HSE06+D3 run on InAlS₂Se (space group Cmc2₁), ultrathin sheet, 1 layer finished: calculated energy band gap = 3.11 eV
HSE03 run on NbCoGe (niobium cobalt germanide) (space group Pnma), (001) slab, 10.6 Å film finished: calculated energy band gap = 0.00 eV
DFT-HSE06 run on ordered W₀.₆₂₅Mo₀.₃₇₅ (space group P4/mmm) finished: calculated energy band gap = 0.00 eV
DFT-HSE06 run on La-Sc-Ni compound LaSc₂Ni (space group P4/mmm) finished: calculated energy band gap = 0.00 eV
PBEsol+DMFT run on Sc₂Mn₂CSi₂ (space group I4/mmm), (100) slab, 5.7 Å film finished: calculated energy band gap = 0.00 eV
v2-sregTM run on ordered PtGe₀.₅Sn₀.₅ (space group Pmmn) finished: calculated energy band gap = 0.00 eV
DFT-HSE06 run on Co2AgCu (space group R-3m), (11-20) surface, 6.5 Å film finished: calculated energy band gap = 0.00 eV
r2SCAN+rVV10 run on Mo2SSe2Te (space group Cm) finished: calculated energy band gap = 1.02 eV
DFT-PBEsol run on VNb₂TaO₈ (vanadium niobium tantalum oxide) (space group Imm2), (010) slab, 10.2 Å film (remark: not the ground state) finished: calculated energy band gap = 0.00 eV
vdW-DF-C09 run on BaYCuSe₃ (barium yttrium copper selenide) (space group P2₁/m), (010) slab, 4.1 Å film finished: calculated energy band gap = 2.21 eV
DFT (LDA) run on Sb2SeTe2 (space group C2/m), sheet, 2 layers finished: calculated energy band gap = 0.40 eV; vs experiment: bulk Sb2SeTe2 (R-3m): band gap = 0.34 eV (296 K, optical transmission)
DFT-r2SCAN run on K2Li3Br5 (space group C2/m), (010) surface, 6.3 Å film finished: calculated energy band gap = 4.65 eV
DFT (LDA) run on Bi₂OS₂ (space group C2/m) finished: calculated energy band gap = 1.29 eV; vs experiment: Bi2OS2 (tetragonal layered, CeOBiS2 type, P4/nmm): band gap = 0.99 eV (powder, diffuse reflectance)
DFT-r2SCAN run on ordered Ba₀.₂₅Ca₀.₇₅Rh₂In (space group R3̄m) finished: calculated energy band gap = 0.00 eV
DFT-HSE06 run on Rb₂RhCo₂S₄ (rubidium rhodium cobalt sulfide) (space group Fmmm), (110) slab, 7.4 Å film finished: calculated energy band gap = 0.38 eV
HSE12s run on Hf-Au compound HfAu₅ (space group C2/m), (100) slab, 13.2 Å film finished: calculated energy band gap = 0.00 eV
DFT-HSE06 run on Zr-In compound Zr₃In (space group P6₃/mmc), (0001) slab, 10.3 Å film finished: calculated energy band gap = 0.00 eV
PBEsol+DMFT run on TiVN (titanium vanadium nitride) (space group Cmmm) finished: calculated energy band gap = 0.00 eV
DFT-HSE06 run on Ca-Ir-Sn compound CaIrSn (space group P6̄2m), (101̄0) slab, 12.4 Å film finished: calculated energy band gap = 0.00 eV
r2SCAN-L run on PtNi2CuAl2 (space group P4mm) finished: calculated energy band gap = 0.00 eV
HSE06+D3 run on W₂MoSe₂S₂Te₂ (space group Cm) finished: calculated energy band gap = 1.32 eV
DFT-r2SCAN run on Fe-Ir-Ni compound Fe₂Ir₅Ni₂, (001) thin film, about 11 Å thick (on the ordered crystal's own axes), with Cu for the outermost Fe finished: calculated energy band gap = 0.00 eV
HISS run on MgBe2N2 (space group P-3m1), (10-11) surface, 11.4 Å film finished: calculated energy band gap = 4.14 eV
DFT-PBEsol run on La-Ni-Ga compound La₃Ni₄Ga₂ (space group C2/m) finished: calculated energy band gap = 0.00 eV
DFT-HSE06 run on Cs2TlCl5 (space group I4mm) finished: calculated energy band gap = 3.62 eV
DFT-HSE06 run on ordered K₂SiAs₀.₅P₁.₅ (space group Cm) finished: calculated energy band gap = 1.91 eV
DFT-r2SCAN run on Ca-Rh compound Ca₈Rh (space group Fm3̄m) finished: calculated energy band gap = 0.00 eV
HISS run on BiAs3Se6 (space group P21/m), (010) surface, 7.7 Å film finished: calculated energy band gap = 1.31 eV
HSEsol run on Rb₂AgTaS₄ (rubidium silver tantalum sulfide) (space group Fddd), (010) slab, 6.8 Å film finished: calculated energy band gap = 3.32 eV
HISS+SOC run on HfSSe (space group Cm), ultrathin sheet, 2 layers finished: calculated energy band gap = 1.68 eV
sX-LDA run on KNaCdSnS₄ (space group I4̄) finished: calculated energy band gap = 2.58 eV
DFT-HSE06 run on RuO₂ (ruthenium oxide) (space group P4₂/mnm), (110) slab, 12.6 Å film finished: calculated energy band gap = 0.00 eV; vs experiment: bulk RuO2 (rutile, P42/mnm): band gap = 0 eV (metallic, no gap)